DFT results

Compound & Space group & System & Functional & Remark & Result & experimental value \\
\hline
ZrSi2 & Cmcm, orthorhombic & under 12 GPa & DFT-r2SCAN & - & cell volume per atom 15 Å³/atom & ZrSi2 (Cmcm) at ambient pressure: volume 16.79 Å³/atom (diffraction) \\
AuAl & P4/nmm & - & DFT-HSE06 & - & electronic DOS in a window of about ±0.4 eV centered on the Fermi energy 0.232 states/eV per atom & - \\
Sc4Se3STe2 & C2, monoclinic & biaxially strained by -1% in the (010) plane & DFT-r2SCAN & without LO-TO splitting & highest optical phonon frequency at Γ 294 1/cm & - \\
Cu3VO3Te & R3m, rhombohedral & - & PET-OMAD-S (machine-learned potential) & - & lowest zone-center optical phonon frequency (negative if imaginary) -29.93 1/cm & - \\
CsRbH4N2 & Pm, monoclinic & - & DFT-r2SCAN & doubtful & hole eff. mass (directional harmonic avg.) 2.131 m_0 & - \\
SnGe & P-6m2, hexagonal & -2% [0001] uniaxial strain & DFT-PBEsol & - & cell volume per atom 28 Å³/atom & - \\
Ta3MnRh4 & I4/mmm, tetragonal & - & r2SCAN+rVV10 & - & magnetization M 0.4 Bohr magnetons per atom & - \\
Zn2InGa3O8 & R-3m, rhombohedral & - & r2SCAN+D3(BJ)-ATM & without LO-TO splitting & highest optical phonon frequency at Γ 680 1/cm & - \\